WMoS2Se2 (P-6m2); DFT (LDA); mean electron mass: 0.63 electron masses
MgNb2O6 (P42/mnm); SevenNet-l3i5 (machine-learned potential); volume: 11.9 Å³ per atom [measured: MgNb2O6 (Pbcn): volume 11.31 Å³/atom (diffraction)]
PtNiGe (I-4m2); DFT-PBEsol (remark: doubtful: it includes the strain energy of another functional's geometry); energy of formation: -0.30 eV per atom
RbCuTiN2 (P-4m2), uniaxial strain ε = -3% along [100]; DFT (LDA); calculated smallest direct gap: 1.001 eV
GaAl3N4 (P-43m), +0.8% biaxial strain in the (001) plane; DFT-PBEsol (remark: without LO-TO splitting); top optical phonon: 699 cm⁻¹
CuSbPCl (P3m1), (0001)-plane biaxial strain: -0.75%; PBE+D3(BJ); volume: 20.2 Å³ per atom
InGaAs2 (P3m1), fixed InGaSb2 cell; DFT-PBEsol; lowest optical phonon at the zone centre (negative if imaginary): 53.05 cm⁻¹
rock-salt ScS (Fm-3m); DFT-PBE; volume: 17.8 Å³ per atom [measured: volume 17.23 Å³/atom (diffraction)]
HfSSe (P3m1), +3% (0001) biaxial strain, out-of-plane dimension fixed; DFT (LDA); calculated band gap: 0.71 eV
RbVCl3 (P63/mmc), (0001)-plane biaxial strain: +2.25%; MACE-MPA-0 (machine-learned potential); volume: 27.7 Å³ per atom [measured: unstrained RbVCl3 (P63/mmc): volume 25.77 Å³/atom (diffraction)]
SnGeSi4N8 (Pm), uniaxial strain ε = +3% along [001]; DFT-PBEsol; calculated smallest direct gap: 2.607 eV
Ge2SSe (Pmn21), uniaxial strain ∥ [100]: -1.5%, transverse dimensions constant; HSE06@PBE; calculated band gap: 1.12 eV [measured: unstrained Ge2SSe (alloy, Pnma): band gap 1.38 eV (polarised absorption and photoreflectance)]